Simulation summary

A 2D sheet of NbSSe was studied in r2SCAN meta-GGA, where its electronic density of states near the Fermi level (within about 0.2 eV) equals 0.921 states/eV per atom. CaRuO2Se in P4/mmm (15 GPa) was studied in HSE06 hybrid DFT (remark: doubtful), where its net magnetic moment μ equals 0.2 Bohr magnetons per atom. ilmenite-type MnSnO3 in R-3 (-1.5% biaxial strain in the (0001) plane) was studied in rigid-ion Morse (force field), where its average volume per atom equals 12 Å3/atom. Experimentally, unstrained MnSnO3 (R-3) has a volume of 12.02 Å³/atom (diffraction). Within vdW-DF-cx, CaTiO2Cl2 in Pmm2 (remark: doubtful) is found to have a me* of 1.01 m_e.